First-principles data

LAK predicts that Ba3SnTe4 (Pmm2) has a theoretical band gap of 1.3 eV. r2SCAN gives a neutral Cu interstitial in BaAlGeF (P4/nmm) (32-atom cell, from the pure elements) a formation energy of 1.8 eV. HSE06 predicts that orthorhombic Ti3Mo13 (Amm2) has a density of states within about 0.4 eV of the Fermi level of 0.530 states/eV per atom. r2SCAN gives the neutral point defect Bi_In in tetragonal MgIn2Bi (P4/mmm) (supercell of 32 atoms) a density of states within about 0.4 eV of the Fermi level of 0.402 states/eV per atom. HSE06 gives a 2D slab of monoclinic CaMnCl4 (P2/m) (2 monolayers) a net magnetic moment of 0.8 μB/atom. Experimentally, AgGaSe2 (I-42d) has a band gap of 1.7 eV (optical absorption edge). M08-SO gives tetragonal AgGaSe2 (P-4m2) a theoretical widest gap near the Fermi level of 2.624 eV and a theoretical gap between filled and empty levels of 2.624 eV. r2SCAN gives Fe substituting for Rh in MgTiIrRh (F-43m) (1 in 8) (remark: doubtful) a density of states within about 0.4 eV of the Fermi level of 0.256 states/eV per atom. HSE06 predicts that the (11-20) surface of Y2GaTe (R-3m) (10.1 Å film) has a theoretical band gap of 0.0 eV.